Within HSE06, magnesium tantalate (MgTa2O6) (space group P321, No. 150) is found to have a high-frequency dielectric constant of 4.48, a refractive index n of 2.12, a birefringence magnitude of 0.105, a reflectivity below the band gap of 0.128 and an electronic polarisability of 12.7 Å³ per formula unit. In experiments on MgTa2O6 (P42/mnm), the refractive index is 2.18 (along c, direct focusing in a polarizing microscope).
CuZn2GaS4 (space group I-42m) was studied in r2SCAN, where its high-frequency dielectric constant equals 6.29, its lattice contribution to the static dielectric constant equals 2.73, its refractive index n equals 2.51, its birefringence magnitude equals 0.027, its reflectivity below the band gap equals 0.185 and its electronic polarisability equals 23.2 Å³ per formula unit.
TaLaSr2O6 (space group P2_1/c, No. 14) was studied in r2SCAN, where its high-frequency dielectric constant equals 4.11, its lattice contribution to the static dielectric constant equals 28.1, its refractive index n equals 2.03, its birefringence magnitude equals 0.021, its reflectivity below the band gap equals 0.115 and its electronic polarisability equals 18.3 Å³ per formula unit.
MgBaPF (space group P4/nmm, No. 129) was studied in r2SCAN, where its high-frequency dielectric constant equals 5.08, its lattice contribution to the static dielectric constant equals 8.17, its refractive index n equals 2.25, its birefringence magnitude equals 0.283, its reflectivity below the band gap equals 0.148 and its electronic polarisability equals 12.2 Å³ per formula unit.
Within r2SCAN and HSE06, OsInBa2O6 (space group Fm-3m, No. 225) is found to have a high-frequency dielectric constant of 4.80, a lattice contribution to the static dielectric constant of 15.1, a refractive index n of 2.19, a birefringence magnitude of 0.000, a reflectivity below the band gap of 0.139 and an electronic polarisability of 18.6 Å³ per formula unit.
Within HSE06, Tm2Na2B2TeO10 (space group P2_1/c, No. 14) is found to have a high-frequency dielectric constant of 3.05, a refractive index n of 1.75, a birefringence magnitude of 0.023, a reflectivity below the band gap of 0.074 and an electronic polarisability of 19.3 Å³ per formula unit.
Ag2GeF7 (space group C2/c, No. 15) was studied in HSE06, where its high-frequency dielectric constant equals 3.06, its refractive index n equals 1.75, its birefringence magnitude equals 0.805, its reflectivity below the band gap equals 0.074 and its electronic polarisability equals 15.7 Å³ per formula unit.
Ba4ZrO6 (space group R-3c) was studied in HSE06, where its high-frequency dielectric constant equals 3.83, its refractive index n equals 1.96, its birefringence magnitude equals 0.049, its reflectivity below the band gap equals 0.105 and its electronic polarisability equals 23.4 Å³ per formula unit.
Within HSE06, Bi2NiGaO6 (space group R3) is found to have a high-frequency dielectric constant of 7.23, a refractive index n of 2.69, a birefringence magnitude of 0.317, a reflectivity below the band gap of 0.210 and an electronic polarisability of 19.7 Å³ per formula unit.
SrTeSe2 (space group Pmn2_1, No. 31) was studied in HSE06, where its high-frequency dielectric constant equals 8.86, its refractive index n equals 2.98, its birefringence magnitude equals 1.220, its reflectivity below the band gap equals 0.247 and its electronic polarisability equals 21.7 Å³ per formula unit.
Within r2SCAN, lanthanum dititanate (La2Ti2O7) (space group P2_1, No. 4) is found to have a high-frequency dielectric constant of 5.17, a lattice contribution to the static dielectric constant of 56.2, a refractive index n of 2.27, a birefringence magnitude of 0.111, a reflectivity below the band gap of 0.152 and an electronic polarisability of 19.4 Å³ per formula unit.
Y2CaSe2S2 (space group P2/m, No. 10) was studied in HSE06, where its high-frequency dielectric constant equals 5.23, its refractive index n equals 2.29, its birefringence magnitude equals 0.178, its reflectivity below the band gap equals 0.153 and its electronic polarisability equals 26.1 Å³ per formula unit.
Within HSE06, hydrohalite (NaCl·2H2O) is found to have a high-frequency dielectric constant of 2.17, a refractive index n of 1.47, a birefringence magnitude of 0.012, a reflectivity below the band gap of 0.037 and an electronic polarisability of 6.14 Å³ per formula unit.
LaTiF7 (space group P21/c) was studied in HSE06, where its high-frequency dielectric constant equals 2.32, its refractive index n equals 1.52, its birefringence magnitude equals 0.012, its reflectivity below the band gap equals 0.043 and its electronic polarisability equals 10.2 Å³ per formula unit.
Within HSE06, MgCu2SiSe2S2 (space group C2, No. 5) is found to have a high-frequency dielectric constant of 5.94, a refractive index n of 2.44, a birefringence magnitude of 0.088, a reflectivity below the band gap of 0.175 and an electronic polarisability of 24.0 Å³ per formula unit.
Within HSE06, strontium tellurate (SrTeO4) (space group Pbcn, No. 60) is found to have a high-frequency dielectric constant of 3.02, a refractive index n of 1.74, a birefringence magnitude of 0.114, a reflectivity below the band gap of 0.073 and an electronic polarisability of 8.89 Å³ per formula unit.
Within r2SCAN and r2SCAN+rVV10, HfS3 (space group P21/m) is found to have a high-frequency dielectric constant of 6.80, a lattice contribution to the static dielectric constant of 3.18, a refractive index n of 2.61, a birefringence magnitude of 0.510, a reflectivity below the band gap of 0.199 and an electronic polarisability of 12.9 Å³ per formula unit.
Within HSE06, PdCuO2 (space group Pmna, No. 53) is found to have a high-frequency dielectric constant of 6.35, a refractive index n of 2.52, a birefringence magnitude of 0.229, a reflectivity below the band gap of 0.186 and an electronic polarisability of 7.07 Å³ per formula unit.
Within HSE06, Pb2TlCl5 (space group P2_1/c, No. 14) is found to have a high-frequency dielectric constant of 4.45, a refractive index n of 2.11, a birefringence magnitude of 0.030, a reflectivity below the band gap of 0.127 and an electronic polarisability of 27.7 Å³ per formula unit.
Ca[B(OH)4]2 (space group P-1) was studied in HSE06, where its high-frequency dielectric constant equals 2.49, its refractive index n equals 1.58, its birefringence magnitude equals 0.031, its reflectivity below the band gap equals 0.050 and its electronic polarisability equals 11.2 Å³ per formula unit. When Ca[B(OH)4]2 (P-1) is measured, the refractive index is 1.572 (frolovite, at 589 nm).
Within r2SCAN, Mg2ScO2(BO3) (space group Pbam) is found to have a high-frequency dielectric constant of 3.24, a lattice contribution to the static dielectric constant of 7.45, a refractive index n of 1.80, a birefringence magnitude of 0.042, a reflectivity below the band gap of 0.082 and an electronic polarisability of 9.19 Å³ per formula unit.
Within HSE06, GaRh2Ta2Sb (space group I-42d, No. 122) is found to have a high-frequency dielectric constant of 17.1, a refractive index n of 4.14, a birefringence magnitude of 0.002, a reflectivity below the band gap of 0.373 and an electronic polarisability of 22.3 Å³ per formula unit.
strontium metavanadate (SrV2O6) (space group C222, No. 21) was studied in HSE06, where its high-frequency dielectric constant equals 3.48, its refractive index n equals 1.86, its birefringence magnitude equals 0.080, its reflectivity below the band gap equals 0.091 and its electronic polarisability equals 14.0 Å³ per formula unit.
V2SiO4 (space group Fd-3m) was studied in HSE06, where its high-frequency dielectric constant equals 4.35, its refractive index n equals 2.09, its birefringence magnitude equals 0.000, its reflectivity below the band gap equals 0.124 and its electronic polarisability equals 8.81 Å³ per formula unit.
α-lead orthovanadate was studied in HSE06, where its high-frequency dielectric constant equals 4.74, its refractive index n equals 2.18, its birefringence magnitude equals 0.158, its reflectivity below the band gap equals 0.137 and its electronic polarisability equals 26.3 Å³ per formula unit.
tetragonal spinel zinc germanate was studied in HSE06, where its high-frequency dielectric constant equals 3.69, its refractive index n equals 1.92, its birefringence magnitude equals 0.001, its reflectivity below the band gap equals 0.099 and its electronic polarisability equals 8.21 Å³ per formula unit. Measurements on Zn2GeO4 (R-3) find a refractive index of 1.769 (at 589 nm, middle principal value).
Within r2SCAN, lanthanum copper oxytelluride (LaCuOTe) (space group P4/nmm, No. 129) is found to have a high-frequency dielectric constant of 8.00, a lattice contribution to the static dielectric constant of 11.3, a refractive index n of 2.83, a birefringence magnitude of 0.209, a reflectivity below the band gap of 0.228 and an electronic polarisability of 13.7 Å³ per formula unit.
RhEuSr3O6 (space group R-3c, No. 167) was studied in r2SCAN and HSE06, where its high-frequency dielectric constant equals 4.28, its lattice contribution to the static dielectric constant equals 10.2, its refractive index n equals 2.07, its birefringence magnitude equals 0.235, its reflectivity below the band gap equals 0.121 and its electronic polarisability equals 19.8 Å³ per formula unit.
Within r2SCAN, Nb3ZrO6 (space group R-3, No. 148) is found to have a high-frequency dielectric constant of 6.37, a lattice contribution to the static dielectric constant of 7.71, a refractive index n of 2.52, a birefringence magnitude of 0.030, a reflectivity below the band gap of 0.187 and an electronic polarisability of 21.5 Å³ per formula unit.
Na4TiO4 (space group P-1) was studied in HSE06, where its high-frequency dielectric constant equals 2.59, its refractive index n equals 1.61, its birefringence magnitude equals 0.023, its reflectivity below the band gap equals 0.055 and its electronic polarisability equals 10.4 Å³ per formula unit.
Al2Sr5As6 (space group Pbam, No. 55) was studied in r2SCAN and r2SCAN+rVV10, where its high-frequency dielectric constant equals 8.90, its lattice contribution to the static dielectric constant equals 6.69, its refractive index n equals 2.98, its birefringence magnitude equals 0.129, its reflectivity below the band gap equals 0.248 and its electronic polarisability equals 60.6 Å³ per formula unit.
Within r2SCAN and r2SCAN+rVV10, Ca3Sb2Te2S4 (space group R-3m, No. 166) is found to have a high-frequency dielectric constant of 9.55, a lattice contribution to the static dielectric constant of 27.3, a refractive index n of 3.09, a birefringence magnitude of 0.704, a reflectivity below the band gap of 0.261 and an electronic polarisability of 51.0 Å³ per formula unit.